Ti2La2O7 pyrochlore ((001) plane strained biaxially by +1%) was studied in PET-OMAD-S (machine-learned potential), where its atomic volume equals 13 A^3/atom. As measured, unstrained Ti2La2O7 (P21) has a volume of 12.65 Å³/atom (diffraction).
Sn2GeSe6 (P-31m, #162) (3 GPa) was studied in PBE+D3(BJ), where its atomic volume equals 23 A^3/atom.
BiSbTe3 (R3m) was studied in SevenNet-l3i5+D3(BJ) (machine-learned potential), where its atomic volume equals 32 A^3/atom.
Within PBEsol, NiPdGe2 (Pmn21, #31) is found to have an atomic volume of 15 A^3/atom.
Ni (Fm-3m) was studied in LDA, where its atomic volume equals 10 A^3/atom. In the lab, it shows a volume of 10.94 Å³/atom (diffraction).
Within MACE-MPA-0 (machine-learned potential), AuO2 (Fm-3m, #225) is found to have an atomic volume of 11 A^3/atom.
ReWS4 (P-6m2, #187) (6 GPa) was studied in rev-vdW-DF2, where its atomic volume equals 16 A^3/atom.
Within r2SCAN, beta-SrSi2 (I41/amd) (+2.4% uniaxial strain along [001]) is found to have an atomic volume of 23 A^3/atom. Measurements on unstrained SrSi2 (I41/amd) find a volume of 22.63 Å³/atom (diffraction).
Within EAM (force field), CoAl3 (P4/mmm) (+2.4% uniaxial strain along [100]) is found to have an atomic volume of 15 A^3/atom.
cubic CdSe (F-43m, #216) ((111) plane strained biaxially by +1.5%) was studied in PBE+D4, where its atomic volume equals 29 A^3/atom. Experimentally, unstrained CdSe (P63mc) has a volume of 28.05 Å³/atom (diffraction).
ZnCd2Pt (P4/mmm, #123) (+2% uniaxial strain parallel to [001]) was studied in optB88-vdW, where its atomic volume equals 19 A^3/atom.
VMo3S8 (P-6m2, #187) was studied in PBE+D3(BJ), where its atomic volume equals 17 A^3/atom.
AuH (P63mc, #186) was studied in vdW-DF (remark: doubtful), where its atomic volume equals 14 A^3/atom.
AlScYN3 (Imm2, #44) was studied in PET-OMat-S (machine-learned potential), where its atomic volume equals 12 A^3/atom.
SnGeSi2O8 (Pm) (+0.75% biaxial strain in the (001) plane) was studied in PBEsol, where its atomic volume equals 9 A^3/atom.
Within PBEsol, SnZnO3 (C2/m, #12) (+3.6% uniaxial strain parallel to [010]) is found to have an atomic volume of 12 A^3/atom.
Ga2ZnAs2 (Cmmm, #65) was studied in LDA, where its atomic volume equals 18 A^3/atom.
Within PBEsol, Au2Be (I4/mmm, #139) is found to have an atomic volume of 14 A^3/atom.
Ni2PAs (P-6m2, #187) ((0001) plane strained biaxially by +2%) was studied in BLYP, where its atomic volume equals 15 A^3/atom.
Within PBE, La2Ga2P2SbAs (Pmm2) is found to have an atomic volume of 31 A^3/atom.
ReSTe (P3m1) was studied in PBE+D3(BJ), where its atomic volume equals 20 A^3/atom. Measurements on ReSTe (F-43m) find a volume of 21.11 Å³/atom (296 K, diffraction).
NbTiSe4 (Cmmm, #65) was studied in PBE, where its atomic volume equals 24 A^3/atom.
Fe5Ni (R-3m) (+0.8% biaxial strain in the (11-20) plane) was studied in PBE, where its atomic volume equals 14 A^3/atom.
Within PET-MAD-S 1.6 (machine-learned potential), β-HgS (F-43m, #216) is found to have an atomic volume of 26 A^3/atom. Measurements on it find a volume of 25.05 Å³/atom (diffraction).